crystal & symmetry & system & functional & remark & result & experimental value \\
\hline
ZrNb2MoS8 & Cm, #8 & - & r2SCAN+D3(BJ) & - & mass per unit volume 4.412 g/cc; average nearest-neighbor distance ⟨dNN⟩ 2.456 Å; unit-cell parameter a 25.01 Å; lattice parameter b 3.350 Å; c-axis lattice parameter 5.811 Å; cell angle beta (conventional cell) 103.3 degrees & - \\
Sc2Hf4AsP & C2/m, #12 & 2:2 superlattice & DFT (r2SCAN) & - & mass per unit volume 9.440 g/cc; average nearest-neighbor distance ⟨dNN⟩ 2.714 Å; unit-cell parameter a 10.66 Å; lattice parameter b 3.537 Å; c-axis lattice parameter 16.97 Å; cell angle beta (conventional cell) 90.14 degrees & - \\
AgGa3AsPSe2 & Pm, #6 & 2:2 superlattice & hybrid DFT (HSE06) & - & mass per unit volume 5.174 g/cc; average nearest-neighbor distance ⟨dNN⟩ 2.436 Å; unit-cell parameter a 7.903 Å; lattice parameter b 3.951 Å; c-axis lattice parameter 11.94 Å; cell angle beta (conventional cell) 90.01 degrees & - \\
Rb2Zn2AsP & P-6m2 & 1 + 1 superlattice & DFT (PBEsol) & - & mass per unit volume 4.234 g/cc; average nearest-neighbor distance ⟨dNN⟩ 2.786 Å; unit-cell parameter a 4.143 Å; c-axis lattice parameter 10.76 Å; mean interatomic distance between phosphorus and its 3 nearest neighbouring atoms 2.392 Å; mean interatomic distance between arsenic and its 3 nearest neighbouring atoms 2.392 Å & - \\
Ta3Nb3Pt2 & R32 & 1 + 1 superlattice & DFT (r2SCAN) & - & mass per unit volume 14.57 g/cc; average nearest-neighbor distance ⟨dNN⟩ 2.653 Å; unit-cell parameter a 7.305 Å; c-axis lattice parameter 8.967 Å; mean interatomic distance between niobium and its 14 nearest neighbouring atoms 3.005 Å; mean interatomic distance between tantalum and its 14 nearest neighbouring atoms 3.003 Å & - \\
MoAs & I41md, #109 & - & DFT (r2SCAN) & - & mass per unit volume 8.763 g/cc; average nearest-neighbor distance ⟨dNN⟩ 2.549 Å; unit-cell parameter a 3.343 Å; c-axis lattice parameter 11.59 Å; mean interatomic distance between molybdenum and its 6 nearest neighbouring atoms 2.554 Å & - \\
AgGaS2 & P3m1, #156 & - & hybrid DFT (HSE06) & - & mass per unit volume 5.287 g/cc; average nearest-neighbor distance ⟨dNN⟩ 2.446 Å; unit-cell parameter a 3.576 Å; c-axis lattice parameter 6.856 Å; mean interatomic distance between gallium and its 6 nearest neighbouring atoms 2.466 Å & AgGaS2 (chalcopyrite, I-42d): density = 4.7 g/cm³ (298 K) \\
ScInTeSe & Pc & 2 + 2 superlattice & DFT (PBEsol) & - & mass per unit volume 5.691 g/cc; average nearest-neighbor distance ⟨dNN⟩ 2.856 Å; unit-cell parameter a 8.217 Å; lattice parameter b 7.918 Å; c-axis lattice parameter 6.833 Å; cell angle beta (conventional cell) 105.9 degrees & - \\
La2TeSO2 & C2/m, #12 & 4:4 superlattice & DFT (r2SCAN) & - & mass per unit volume 6.011 g/cc; average nearest-neighbor distance ⟨dNN⟩ 2.399 Å; unit-cell parameter a 6.175 Å; lattice parameter b 13.71 Å; c-axis lattice parameter 12.25 Å; cell angle beta (conventional cell) 90.26 degrees & - \\
MgCrN2 & P63/mmc, #194 & - & DFT (r2SCAN) & - & mass per unit volume 5.056 g/cc; average nearest-neighbor distance ⟨dNN⟩ 2.027 Å; unit-cell parameter a 2.783 Å; c-axis lattice parameter 10.21 Å; mean interatomic distance between chromium and its 6 nearest neighbouring atoms 2.000 Å & - \\
CaMg2Se3 & P-3m1 & - & hybrid DFT (HSE06) & - & mass per unit volume 4.062 g/cc; average nearest-neighbor distance ⟨dNN⟩ 2.779 Å; unit-cell parameter a 3.972 Å; c-axis lattice parameter 9.742 Å; mean interatomic distance between selenium and its 6 nearest neighbouring atoms 2.812 Å & - \\
CdSnN2 & I-42d, #122 & - & DFT (r2SCAN) & - & mass per unit volume 6.854 g/cc; average nearest-neighbor distance ⟨dNN⟩ 2.122 Å; unit-cell parameter a 5.090 Å; c-axis lattice parameter 9.693 Å; mean interatomic distance between cadmium and its 4 nearest neighbouring atoms 2.278 Å & - \\
MgMnW2O8 & P-1, #2 & 2:2 superlattice & hybrid DFT (HSE06) & not the ground state & mass per unit volume 7.063 g/cc; average nearest-neighbor distance ⟨dNN⟩ 1.870 Å; unit-cell parameter a 4.758 Å; lattice parameter b 5.736 Å; c-axis lattice parameter 9.907 Å; mean interatomic distance between magnesium and its 6 nearest neighbouring atoms 2.118 Å & - \\
CoNiFeCu & Pmm2, #25 & 1:1 superlattice & DFT (PBEsol) & - & mass per unit volume 9.112 g/cc; average nearest-neighbor distance ⟨dNN⟩ 2.446 Å; unit-cell parameter a 2.457 Å; lattice parameter b 8.041 Å; c-axis lattice parameter 4.373 Å; mean interatomic distance between copper and its 12 nearest neighbouring atoms 2.482 Å & - \\
Ti2CdAu & P21/m, #11 & 4:4 superlattice & DFT (r2SCAN) & - & mass per unit volume 9.504 g/cc; average nearest-neighbor distance ⟨dNN⟩ 2.776 Å; unit-cell parameter a 6.375 Å; lattice parameter b 3.265 Å; c-axis lattice parameter 13.60 Å; cell angle beta (conventional cell) 90.13 degrees & - \\
BaSr2CaIr4 & Pm, #6 & 1:1 superlattice & DFT (r2SCAN) & - & mass per unit volume 8.374 g/cc; average nearest-neighbor distance ⟨dNN⟩ 2.717 Å; unit-cell parameter a 5.651 Å; lattice parameter b 4.556 Å; c-axis lattice parameter 8.641 Å; cell angle beta (conventional cell) 91.70 degrees & - \\
MgCdZnHgSe4 & Pmm2, #25 & 1:1 superlattice & hybrid DFT (HSE06) & - & mass per unit volume 5.540 g/cc; average nearest-neighbor distance ⟨dNN⟩ 2.575 Å; unit-cell parameter a 4.229 Å; lattice parameter b 4.235 Å; c-axis lattice parameter 12.02 Å; mean interatomic distance between zinc and its 4 nearest neighbouring atoms 2.502 Å & - \\
TaTiSi4 & F222, #22 & 1:1 superlattice & DFT (r2SCAN) & - & mass per unit volume 6.647 g/cc; average nearest-neighbor distance ⟨dNN⟩ 2.532 Å; unit-cell parameter a 4.789 Å; lattice parameter b 8.303 Å; c-axis lattice parameter 8.572 Å; mean interatomic distance between titanium and its 10 nearest neighbouring atoms 2.686 Å & - \\
W4BC & Pca21, #29 & 2:2 superlattice & DFT (r2SCAN) & - & mass per unit volume 16.45 g/cc; average nearest-neighbor distance ⟨dNN⟩ 2.124 Å; unit-cell parameter a 6.120 Å; lattice parameter b 9.459 Å; c-axis lattice parameter 5.288 Å; mean interatomic distance between carbon and its 6 nearest neighbouring atoms 2.126 Å & - \\
ordered GaSb0.5As0.5 & P3m1, #156 & 4:4 superlattice & DFT (r2SCAN) & - & mass per unit volume 5.412 g/cc; average nearest-neighbor distance ⟨dNN⟩ 2.528 Å; unit-cell parameter a 4.165 Å; c-axis lattice parameter 27.46 Å; mean interatomic distance between arsenic and its 4 nearest neighbouring atoms 2.511 Å; mean interatomic distance between antimony and its 4 nearest neighbouring atoms 2.609 Å & - \\
NiPdB & P4/nbm, #125 & 2:2 superlattice & DFT (r2SCAN) & - & mass per unit volume 9.518 g/cc; average nearest-neighbor distance ⟨dNN⟩ 2.123 Å; unit-cell parameter a 5.186 Å; c-axis lattice parameter 9.130 Å; mean interatomic distance between nickel and its 15 nearest neighbouring atoms 2.539 Å; mean interatomic distance between palladium and its 15 nearest neighbouring atoms 2.673 Å & - \\
ordered Ta0.5Nb0.5Pd3 & P21/m, #11 & 2:2 superlattice & DFT (r2SCAN) & - & mass per unit volume 12.37 g/cc; average nearest-neighbor distance ⟨dNN⟩ 2.748 Å; unit-cell parameter a 4.867 Å; lattice parameter b 4.571 Å; c-axis lattice parameter 11.01 Å; cell angle beta (conventional cell) 90.00 degrees & - \\
InVO4 & I41/a, #88 & - & DFT (r2SCAN) & - & mass per unit volume 5.780 g/cc; average nearest-neighbor distance ⟨dNN⟩ 1.816 Å; unit-cell parameter a 4.910 Å; c-axis lattice parameter 10.95 Å; mean interatomic distance between indium and its 8 nearest neighbouring atoms 2.285 Å & InVO4 (phase not stated): density = 4.61 g/cm³ (crystalline phase) \\
Pt2TeSeS2 & P3m1, #156 & 1:1 superlattice & r2SCAN+D3(BJ) & - & mass per unit volume 9.066 g/cc; average nearest-neighbor distance ⟨dNN⟩ 2.489 Å; unit-cell parameter a 3.732 Å; c-axis lattice parameter 10.03 Å; mean interatomic distance between selenium and its 3 nearest neighbouring atoms 2.507 Å; mean interatomic distance between tellurium and its 3 nearest neighbouring atoms 2.603 Å & - \\
NaAgCdS2 & P3m1, #156 & - & DFT (r2SCAN) & - & mass per unit volume 4.703 g/cc; average nearest-neighbor distance ⟨dNN⟩ 2.629 Å; unit-cell parameter a 4.228 Å; c-axis lattice parameter 7.011 Å; mean interatomic distance between sulfur and its 7 nearest neighbouring atoms 2.782 Å & - \\
2H-GaP & - & - & DFT (r2SCAN) & - & mass per unit volume 4.133 g/cc; average nearest-neighbor distance ⟨dNN⟩ 2.357 Å; unit-cell parameter a 3.840 Å; c-axis lattice parameter 6.336 Å; mean interatomic distance between gallium and its 4 nearest neighbouring atoms 2.360 Å & GaP (P63mc): a = 3.839, c = 6.34 Å (nanostructure, powder X-ray diffraction); GaP (zinc-blende, F-43m): density = 4.129 g/cm³ (X-ray density from lattice constant) \\
Sr6SeTeS4 & C2, #5 & - & hybrid DFT (HSE06) & - & mass per unit volume 4.009 g/cc; average nearest-neighbor distance ⟨dNN⟩ 3.016 Å; unit-cell parameter a 7.592 Å; lattice parameter b 13.15 Å; c-axis lattice parameter 7.571 Å; cell angle beta (conventional cell) 109.4 degrees & - \\
Nb2Al3Pt3 & Pmmm, #47 & 1:1 superlattice & DFT (r2SCAN) & - & mass per unit volume 11.33 g/cc; average nearest-neighbor distance ⟨dNN⟩ 2.708 Å; unit-cell parameter a 3.802 Å; lattice parameter b 4.200 Å; c-axis lattice parameter 7.818 Å; mean interatomic distance between aluminum and its 12 nearest neighbouring atoms 2.813 Å & - \\
LuScSe2 & P-3m1, #164 & 4:4 superlattice & DFT (r2SCAN) & - & mass per unit volume 7.336 g/cc; average nearest-neighbor distance ⟨dNN⟩ 2.742 Å; unit-cell parameter a 3.860 Å; c-axis lattice parameter 26.52 Å; mean interatomic distance between scandium and its 6 nearest neighbouring atoms 2.746 Å; mean interatomic distance between lutetium and its 6 nearest neighbouring atoms 2.812 Å & - \\
PbSiGe6C2 & Imm2, #44 & 1:1 superlattice & DFT (r2SCAN) & - & mass per unit volume 6.409 g/cc; average nearest-neighbor distance ⟨dNN⟩ 2.250 Å; unit-cell parameter a 3.193 Å; lattice parameter b 21.69 Å; c-axis lattice parameter 5.201 Å; mean interatomic distance between silicon and its 4 nearest neighbouring atoms 2.779 Å & - \\
ordered PdAl0.5Ga0.5 & P4/mmm, #123 & 1:1 superlattice & DFT (r2SCAN) & - & mass per unit volume 8.965 g/cc; average nearest-neighbor distance ⟨dNN⟩ 2.644 Å; unit-cell parameter a 3.071 Å; c-axis lattice parameter 6.080 Å; mean interatomic distance between aluminum and its 8 nearest neighbouring atoms 2.637 Å; mean interatomic distance between gallium and its 8 nearest neighbouring atoms 2.664 Å & - \\
Cd5Y & Cmmm, #65 & - & DFT (r2SCAN) & - & mass per unit volume 7.908 g/cc; average nearest-neighbor distance ⟨dNN⟩ 3.067 Å; unit-cell parameter a 4.549 Å; lattice parameter b 12.86 Å; c-axis lattice parameter 4.674 Å; mean interatomic distance between cadmium and its 12 nearest neighbouring atoms 3.181 Å & - \\